compound & space group & theory & remark & result & experiment \\
\hline
SrAlTcO6 & F-43m, cubic & r2SCAN & - & computed minimum direct band gap 0.80 eV & - \\
RbGeCl3 & R3m, rhombohedral & HSE06 & - & computed minimum direct band gap 3.26 eV; mass per unit volume 2.55 g/cm^3 & RbGeCl3 (P21/m): optical gap 3.9 eV (powder, UV-visible absorption edge) \\
Cs2WS4 & P3m1 & HSE06 & - & computed minimum direct band gap 2.80 eV & - \\
PtIr2(NH3)10Cl10 & C2/m & r2SCAN+D4 & - & computed minimum direct band gap 0.80 eV & - \\
K2CuSb & Cmcm, orthorhombic & HSE06 & - & computed minimum direct band gap 1.98 eV & - \\
KHF2 & Pnnm, orthorhombic & HSE06 & - & computed minimum direct band gap 8.85 eV; mass per unit volume 1.95 g/cm^3; energy above the convex hull of competing phases -43 meV per atom & KHF2 (I4/mcm): density 2.37 g/cm³ \\
Hf2N2S & P-3m1 & HSE06 & - & computed minimum direct band gap 3.01 eV & - \\
PbZn2S3 & Pmn2_1, orthorhombic & HSE06 & - & computed minimum direct band gap 2.54 eV; computed electronic band gap E_g with SOC included 2.14 eV & - \\
Li2PdTe & F-43m, cubic & r2SCAN+rVV10 & - & computed minimum direct band gap 0.14 eV & - \\
LiZn3BO5 & P2_1, monoclinic & r2SCAN & - & computed minimum direct band gap 2.58 eV & - \\
Cs2ZrSeCl4 & Cmcm, orthorhombic & HSE06 & - & computed minimum direct band gap 2.13 eV & - \\
LiSrN & P6_3/mmc, hexagonal & r2SCAN+rVV10 & - & computed minimum direct band gap 1.68 eV & - \\
KLaF4 & P4/mmm & HSE06 & - & computed minimum direct band gap 9.37 eV & - \\
Cu6SnWSe8 & F-43m & HSE06 & - & computed minimum direct band gap 1.06 eV & - \\
MgZrN2 & R-3m, rhombohedral & HSE06 & - & computed minimum direct band gap 3.18 eV & - \\
Tl2SnCl4F2 & C2/m & HSE06 & - & computed minimum direct band gap 4.53 eV & - \\
MgAs2O6 & P-31m & HSE06 & - & computed minimum direct band gap 5.45 eV & - \\
NaPbBiSe3 & Pm, monoclinic & HSE06 & - & computed minimum direct band gap 0.66 eV & - \\
InSeBr & P3m1, trigonal & HSE06 & - & computed minimum direct band gap 2.30 eV & - \\
monoclinic GeAs & - & HSE06 & - & computed minimum direct band gap 0.73 eV & band gap 0.8 eV (monoclinic layered, single crystal, 77 K, scanning tunnelling spectroscopy) \\
NaBiS2 & Fd-3m & HSE06 & - & computed minimum direct band gap 2.59 eV & NaBiS2 (alloy, Fm-3m): band gap 1.4 eV (nanostructure, optical absorption) \\
KIn(SeO3)2 & P-3, trigonal & HSE06 & - & computed minimum direct band gap 4.89 eV & - \\
KBi2CuS4 & Cm, monoclinic & r2SCAN+rVV10 & - & computed minimum direct band gap 0.54 eV & - \\
LiAlF4 & C2221 & r2SCAN & - & computed minimum direct band gap 8.56 eV & - \\
SrPr2Sc2O7 & I4/mmm, tetragonal & HSE06 & 4f levels left out & computed minimum direct band gap 5.23 eV & - \\
Cu2MoSe4 & I-42m, tetragonal & HSE06 & - & computed minimum direct band gap 1.92 eV & - \\
NaAlS2 & I-42d, tetragonal & HSE06 & - & computed minimum direct band gap 4.78 eV & - \\
K3BAs2 & C2/c, monoclinic & HSE06 & - & computed minimum direct band gap 2.39 eV & - \\
weberite-type La3TaO7 & Cmcm, orthorhombic & r2SCAN & - & computed minimum direct band gap 4.11 eV & band gap 4.6 eV (orthorhombic weberite) \\
ThNbN3 & R3c, rhombohedral & HSE06 & - & computed minimum direct band gap 2.79 eV & - \\
HAsO2 & Pna2_1, orthorhombic & HSE06 & - & computed minimum direct band gap 5.22 eV & - \\
Cs3K(TeO3)2 & P-3m1, trigonal & HSE06 & - & computed minimum direct band gap 4.75 eV & - \\